Simulation summary

crystal	space group	case	method	result	experiment
AlTaO4	C2/m	-	GGA-PBE	unit-cell edge length a 12.24 Å; lattice constant b 3.803 Å; c-axis lattice parameter 6.505 Å; D_calc 6.261 g cm⁻³; mean NN distance 1.876 Å; conventional-cell β 107.7 deg	a = 12.135, b = 3.776, c = 6.449 Å (database entry for the structure in Z. Anorg. Allg. Chem. 596, on the paper's own axes); AlTaO4 (alumotantite, Pbcn): density 7.47 g/cm³
trigonal In2AlSb3	P3m1	Mg substituting for In (site 4 of 4), site fraction 1/12	GGA-PBEsol	unit-cell edge length a 4.491 Å; c-axis lattice parameter 22.40 Å; mean dopant–neighbour distance over the 4 closest atoms 2.757 Å; relative variation of the volume per atom -0.447 %	-
ferroelectric LiNbO3	R3c	-	r²SCAN	unit-cell edge length a 5.137 Å; c-axis lattice parameter 13.89 Å	a = 5.148, c = 13.867 Å (stoichiometric composition)
monoclinic ordered Sb2Se0.5Te2.5	C2/m	-	GGA-PBE	unit-cell edge length a 21.15 Å; lattice constant b 4.284 Å; c-axis lattice parameter 7.418 Å; D_calc 5.991 g cm⁻³; mean NN distance 3.030 Å; conventional-cell β 96.72 deg	-
cubic Ti3AlN	Pm-3m	-	GGA-PBE	unit-cell edge length a 4.128 Å; D_calc 4.359 g cm⁻³; mean NN distance 2.235 Å; mean bond length at the Al site for 12-fold coordination 2.919 Å	a = 4.11 Å (cubic antiperovskite)
tetragonal ordered ZnSe0.5S0.5	P-4m2	ε_biaxial = +2%, strain plane (001)	GGA-PBEsol	unit-cell edge length a 3.966 Å; c-axis lattice parameter 5.346 Å	-
orthorhombic InGa2P2As	Imm2	-	GGA-PBEsol	unit-cell edge length a 3.976 Å; lattice constant b 12.01 Å; c-axis lattice parameter 5.667 Å; D_calc 4.802 g cm⁻³; mean NN distance 2.403 Å; mean bond length at the In site for 4-fold coordination 2.566 Å	-
monoclinic Co5Cu	Cm	-	GGA-PBE	unit-cell edge length a 9.216 Å; lattice constant b 2.512 Å; c-axis lattice parameter 5.926 Å; D_calc 8.991 g cm⁻³; mean NN distance 2.463 Å; conventional-cell β 105.3 deg	-